Simulation summary

Task: estimate the r2SCAN+D3(BJ)-ATM result for trigonal Hf2NbSe2Te4 (space group P3m1) (+1% uniaxial strain along [11-20]).
Answer: V/N 27.9 Å³ per atom

Q: What does r²SCAN give for trigonal LaCoPoO6 (space group P312) (+3% biaxial strain in the (0001) plane)?
A: The V/N is 14.0 Å³ per atom.

Q: What does vdW-DF3-opt1 give for orthorhombic C4N6 (space group Cmce)?
A: The V/N is 13.0 Å³ per atom.
In experiments on C4N6 (Cmce), the volume is 14.21 Å³/atom (150 K, diffraction).

Task: estimate the optB88-vdW result for Ta2Pd (space group Fmmm).
Answer: V/N 17.0 Å³ per atom

Q: What does TM give for tetragonal Sc2LaNi (space group P4mm)?
A: The V/N is 22.9 Å³ per atom.

Task: estimate the r²SCAN result for La2YGa (space group P4/mmm).
Answer: V/N 28.8 Å³ per atom

Q: What does LDA give for L10 TaIr (+1% uniaxial strain along [100])?
A: The V/N is 15.4 Å³ per atom.
In experiments on unstrained TaIr (Pmma), the volume is 15.47 Å³/atom (diffraction).

Q: What does mBEEF give for cubic SrPdF6 (space group Fm-3m) (+1% biaxial strain in the (001) plane)?
A: The V/N is 20.4 Å³ per atom.

Q: What does PET-OMat-S (machine-learned potential) give for tetragonal ordered Ba0.5Sr0.5MgSi0.25Ge0.75 (space group I4mm)?
A: The V/N is 28.0 Å³ per atom.

Q: What does r²SCAN give for tetragonal Fe4HfSi3 (space group P4/mmm)?
A: The V/N is 11.4 Å³ per atom.

Task: estimate the GGA-PBEsol result for MoAlN2 (space group P3m1).
Answer: V/N 11.0 Å³ per atom

Q: What does r2SCAN+D3(BJ)-ATM+SOC give for rhombohedral Cu2SnCl6 (space group R3) (-3% biaxial strain in the (0001) plane)?
A: The V/N is 22.1 Å³ per atom.

Task: estimate the r²SCAN result for hexagonal Zr3PdAl3Si2 (space group P-62m).
Answer: V/N 17.0 Å³ per atom

Q: What does r²SCAN give for tetragonal Fe4PdPt3 (space group I4/mmm)?
A: The V/N is 13.9 Å³ per atom.

Task: estimate the r²SCAN result for InGaSb2 (space group P3m1).
Answer: V/N 32.1 Å³ per atom

Task: estimate the LDA result for Ru2Al3 (space group I4/mmm) (+2% uniaxial strain along [100]).
Answer: V/N 13.4 Å³ per atom